With optB88-vdW, we obtain for orpiment (As$_2$S$_3$) a longitudinal sound velocity of 3.30 km s⁻¹, a transverse elastic wave velocity of 1.94 km s⁻¹ and a T$_{Debye}$ of 206 K. Experiment gives As2S3 (amorphous) a longitudinal speed of sound of 2.6 km/s (298 K), a transverse speed of sound of 1.49 km/s (290 K) and a Debye temperature of 450 K (calorimetric, glass, from Cp-T curves up to Tg, ±50 K, heat capacity curves). Calculations on CsSCN [#62] with vdW-DF2 yield a longitudinal sound velocity of 2.77 km s⁻¹, a transverse elastic wave velocity of 1.34 km s⁻¹ and a T$_{Debye}$ of 144 K. In the lab, CsSCN (Pnma) shows a Debye temperature of 132 K (from elastic constants, from room-temperature ultrasonic elastic constants). Calculations on cubic KTaO$_3$ with DFT (PBE) yield a longitudinal sound velocity of 7.18 km s⁻¹, a transverse elastic wave velocity of 4.24 km s⁻¹ and a T$_{Debye}$ of 590 K. When it is measured, the Debye temperature is 594 K (cubic perovskite, from elastic constants, low-temperature limit). With rVV10, we obtain for SmPd2Al3 [P6/mmm] a longitudinal sound velocity of 5.31 km s⁻¹, a transverse elastic wave velocity of 2.95 km s⁻¹ and a T$_{Debye}$ of 371 K. With DFT (r2SCAN), we obtain for rock-salt KF a longitudinal sound velocity of 4.80 km s⁻¹, a transverse elastic wave velocity of 2.65 km s⁻¹ and a T$_{Debye}$ of 324 K. Experimentally, it has a longitudinal speed of sound of 4.64 km/s (at 298 K), a transverse speed of sound of 2.59 km/s (at 298 K) and a Debye temperature of 332.8 K (NaCl structure, from elastic constants, near 0 K). Calculations on face-centered cubic Ag with rVV10 yield a longitudinal sound velocity of 3.60 km s⁻¹, a transverse elastic wave velocity of 1.64 km s⁻¹ and a T$_{Debye}$ of 206 K. Measurements on it find a longitudinal speed of sound of 3650 m/s (298 K), a transverse speed of sound of 1590 m/s (from measured elastic properties) and a Debye temperature of 212 K (fcc, at T near the Debye temperature, x-ray diffraction). Calculations on AlB2-type MgB$_2$ with optB86b-vdW yield a longitudinal sound velocity of 10.8 km s⁻¹, a transverse elastic wave velocity of 6.73 km s⁻¹ and a T$_{Debye}$ of 1013 K. In experiments on it, the Debye temperature is 750 K (AlB2 type, calorimetric, specific heat). With optB86b-vdW, we obtain for GdRh [Pm-3m] a longitudinal sound velocity of 3.74 km s⁻¹, a transverse elastic wave velocity of 1.61 km s⁻¹ and a T$_{Debye}$ of 199 K. When GdRh (Pm-3m) is measured, the Debye temperature is 198 K (CsCl type, polycrystal, calorimetric, heat pulse calorimetry).